{"formula": "GeSi₃", "sg": "P3m1, No. 156", "case": "-1.6% equibiaxial strain in (0001)", "xc": "r2SCAN", "directionally averaged hole effective mass (harmonic mean) [m_e]": 0.224, "strain energy [meV per atom]": 8.042, "average in-plane normal stress (+ tensile, − compressive) [GPa]": -3.931}
{"formula": "Ga₄PAsSb₂", "sg": "I4̄2m, No. 121", "xc": "PBEsol", "single-crystal elastic constant C44 [GPa]": 46.12, "ν (Hill average)": 0.250, "hardness (Vickers, empirical estimate) [GPa]": 5.570, "polycrystalline longitudinal elastic wave velocity vl [km s⁻¹]": 4.589, "S-wave velocity of the polycrystalline material [km s⁻¹]": 2.650, "θD from the mean sound velocity [K]": 300.2}
{"formula": "zinc-blende BP", "sg": "F4̄3m, No. 216", "case": "-1.5% equibiaxial strain in (001)", "measured": "unstrained BP (F-43m): volume 11.68 Å³/atom (diffraction)", "xc": "r2SCAN", "V/N [Å^3/atom]": 11.4}
{"formula": "AlBN2", "sg": "R3m", "case": "+1.5% biaxial strain in the (0001) plane", "xc": "PET-OMat-S (machine-learned potential)", "strain energy [meV per atom]": 6.287, "average in-plane normal stress (+ tensile, − compressive) [GPa]": 8.008}
{"formula": "wurtzite BeO", "sg": "P6₃mc, No. 186", "measured": "volume 6.90 Å³/atom (diffraction)", "xc": "PBE+D3(BJ)", "V/N [Å^3/atom]": 6.9}
{"formula": "ScInAlN₃", "sg": "P3m1, No. 156", "xc": "PET-OMAD-S (machine-learned potential)", "lowest ω_opt(Γ) (< 0 if imaginary) [1/cm]": 132.8, "average lattice thermal conductivity at 300 K [W/(m·K)]": 9.138, "κL (⊥ c, 300 K) [W/(m·K)]": 9.531, "c-axis component of the lattice thermal conductivity tensor at 300 K [W/(m·K)]": 8.352, "orientation-averaged phonon thermal conductivity at 300 K for isotopically pure material [W/(m·K)]": 9.145}
{"formula": "Rh", "sg": "Fm3̄m, No. 225", "case": "external pressure of 10 GPa", "xc": "r2SCAN", "DOS near EF (about ±0.2 eV) [states/eV per atom]": 1.182, "⟨vF⟩ [10⁵ m/s]": 6.607}
{"formula": "GaBP₂", "sg": "P3m1, No. 156", "xc": "PBEsol", "single-crystal elastic constant C33 [GPa]": 310.4, "single-crystal elastic constant C44 [GPa]": 66.23, "ν (Hill average)": 0.206, "hardness (Vickers, empirical estimate) [GPa]": 12.32, "polycrystalline longitudinal elastic wave velocity vl [km s⁻¹]": 7.617, "S-wave velocity of the polycrystalline material [km s⁻¹]": 4.634}